Computed values

At the HSE06 hybrid DFT level, ordered Cd$_{0.25}$Zn$_{0.75}$S in #38 ((001) biaxial strain, ε$_{∥}$ = +1.6%, ε$_{⊥}$ = 0) shows a calculated VBM–CBM gap of 2.73 eV. Experimentally, Cd0.25Zn0.75S (alloy, P63mc) has a band gap of 3.2 eV (film, optical absorption).